Task: estimate the revPBE result for hexagonal CrH (P63/mmc).
Answer: elastic stiffness c33 454 GPa, elastic stiffness c44 184 GPa and elastic stiffness c66 129 GPa

Q: What does LAK give for cyanospinel K2Zn(CN)4?
A: The elastic stiffness c33 is 30.7 GPa, the elastic stiffness c44 is 0.7 GPa and the elastic stiffness c66 is 0.7 GPa.

Q: What does optB86b-vdW give for CsMnBr3 (P63/mmc)?
A: The elastic stiffness c33 is 42.9 GPa, the elastic stiffness c44 is 4.8 GPa and the elastic stiffness c66 is 10.7 GPa.
Experimentally, it has a C33 of 39.3 GPa (single crystal, 298 K, ultrasonic phase comparison) and a C44 of 2.9 GPa (single crystal, 298 K, ultrasonic phase comparison).

Task: estimate the AM05 result for brucite (Mg(OH)2).
Answer: elastic stiffness c33 51.3 GPa, elastic stiffness c44 22.0 GPa and elastic stiffness c66 55.9 GPa
Experimentally, it has a C33 of 46.3 GPa (brucite, trigonal, single crystal, 300 K, Brillouin scattering) and a C44 of 21.7 GPa (brucite, trigonal, single crystal, 300 K, Brillouin scattering).

Q: What does HSEsol give for calcite-type FeCO3?
A: The elastic stiffness c33 is 151 GPa, the elastic stiffness c44 is 43.5 GPa and the elastic stiffness c66 is 58.6 GPa.
Experiment gives it a C33 of 125 GPa (by Brillouin spectroscopy), a C44 of 41 GPa (by Brillouin spectroscopy) and a C66 of 59 GPa (give or take 3, by Brillouin spectroscopy).

Task: estimate the HSEsol result for chrysoberyl (BeAl2O4).
Answer: elastic stiffness c33 545 GPa, elastic stiffness c44 152 GPa and elastic stiffness c66 154 GPa

Q: What does HSE06 give for InVO4 (Cmcm)?
A: The elastic stiffness c33 is 151 GPa, the elastic stiffness c44 is 50.0 GPa and the elastic stiffness c66 is 38.2 GPa.

Task: estimate the vdW-DF2 result for half-Heusler TiCoSb.
Answer: elastic stiffness c33 205 GPa, elastic stiffness c44 53.9 GPa and elastic stiffness c66 53.9 GPa

Q: What does r2SCAN+D3 give for schreibersite (Fe3P)?
A: The elastic stiffness c33 is 298 GPa, the elastic stiffness c44 is 89.9 GPa and the elastic stiffness c66 is 117 GPa.

Q: What does r2SCAN+D4 give for Fe7C3 (Pnma)?
A: The elastic stiffness c33 is 408 GPa, the elastic stiffness c44 is 101 GPa and the elastic stiffness c66 is 70.2 GPa.

Q: What does optB86b-vdW give for ZrGeO4 (I41/a)?
A: The elastic stiffness c33 is 311 GPa, the elastic stiffness c44 is 74.3 GPa and the elastic stiffness c66 is 95.1 GPa.

Task: estimate the PBE0 result for cubanite (CuFe2S3) (Pnma).
Answer: elastic stiffness c33 103 GPa, elastic stiffness c44 23.4 GPa and elastic stiffness c66 18.5 GPa